compound	symmetry	system	experiment	theory	remark	result
MgGeN2	R-3m	-	MgGeN2 (Pna21): band gap = 4.28 eV (film, optical transmittance)	GW (G₀W₀@PBE)	-	computed direct gap E_g,dir 4.142 eV
Si₄GeC₃	No. 215	-3% biaxial strain in the (110) plane	-	SevenNet-0 (machine-learned potential)	-	V/N 12.3 Å³/atom
In2GaAl2P5	Cm	-	-	GFN1-xTB (tight binding)	-	V/N 23.3 Å³/atom
Hf2Ru2VN5	I4/mmm	-	-	PBEsol	doubtful	maximum spin magnetic moment on a single atom 0.786 μ_B
MgCu₂O₃	-	two-dimensional crystal	-	LDA	doubtful	work function φ 4.79 eV
Rb2TaNbO6	P4/mmm	-	-	HSE06@PBE	-	computed direct gap E_g,dir 3.661 eV
Zr₂Te₃	No. 148	+0.5% uniaxial strain along [0001]	-	PBE	-	computed VBM–CBM gap 0.00 eV
NbW	No. 65	-	-	PET-MAD-S 1.6 (machine-learned potential)	-	Voigt–Reuss–Hill shear modulus 70.12 GPa; Hill-averaged Young's modulus 185.5 GPa; ν (Hill average) 0.323; polycrystalline longitudinal sound velocity 4.441 km/s; polycrystalline transverse sound velocity 2.272 km/s; elastic Debye temperature θ_D 295.2 K